DFT results

We ran BLYP on rhombohedral B₆P (boron subphosphide) [R3̄m] and found that its theoretical smallest direct gap is 2.71 eV.
When orthorhombic Cu₂CdSiS₄ [Pmn2₁] is calculated with HSE06+D3, the theoretical smallest direct gap is 2.49 eV. In experiments on Cu2CdSiS4 (Pmn21), the band gap is 2.45 eV (orthorhombic).
We ran LC-ωPBE on Rb2TeI6 [Fm-3m] (on the r2SCAN+rVV10 structure) and found that its theoretical smallest direct gap is 5.82 eV.
When ZnSnSb2 [I-42d] is calculated with r²SCANh, the theoretical smallest direct gap is 0.63 eV. When it is measured, the band gap is 0.4 eV.
When monoclinic Ca₅(BO₃)₃F [Cm] (structure from r2SCAN relaxation) is calculated with DD-r²SCANH, the theoretical smallest direct gap is 8.07 eV.
When monoclinic In₄(P₂S₆)₃ [P2₁/c] (lattice parameters and atomic positions from r2SCAN+rVV10) is calculated with G₀W₀@r²SCAN, plus r²SCAN's shift by spin-orbit coupling, the theoretical smallest direct gap is 2.96 eV.
We ran HSE06 on Sb5O7I [P21/c] and found that its theoretical smallest direct gap is 3.74 eV. As measured, it has an optical gap of 3.3 eV (2MC, single crystal, 298 K, optical absorption edge).
We ran r²SCAN0 on monoclinic K₃CdB₅O₁₀ [P2₁/c] and found that its theoretical smallest direct gap is 6.84 eV.
When orthorhombic TlTaS₃ [Pnma] is calculated with r²SCAN0, the theoretical smallest direct gap is 2.03 eV. Measurements on TlTaS3 (Pnma) find an optical gap of 0.78 eV (at an unstated temperature).
When orthorhombic Ga₂Sn₂S₅ [Pna2₁] is calculated with HSE06, corrected for spin-orbit coupling, the theoretical smallest direct gap is 2.42 eV.
When CaI2 [P-3m1] (on the r2SCAN+rVV10 structure) is calculated with G₀W₀@HSE06, the theoretical smallest direct gap is 6.40 eV.
We ran an optimally tuned hybrid with spin-orbit coupling on BaAl4Se7 [Pc] (on the r2SCAN+rVV10 structure) and found that its theoretical smallest direct gap is 4.06 eV.
When Cu2CoSnS4 [I-42m] is calculated with HSE06+D3 (remark: D3 may have made this false), the theoretical smallest direct gap is 1.83 eV.
When Magnéli phase tetratitanium heptoxide is calculated with r²SCAN0, the theoretical smallest direct gap is 2.77 eV.
When monoclinic NbS₂Cl₂ [C2/m] is calculated with BLYP (remark: it relaxed far from the starting structure), the theoretical smallest direct gap is 1.56 eV.
We ran r²SCAN+rVV10 on beta-beryllium iodide and found that its theoretical smallest direct gap is 4.36 eV.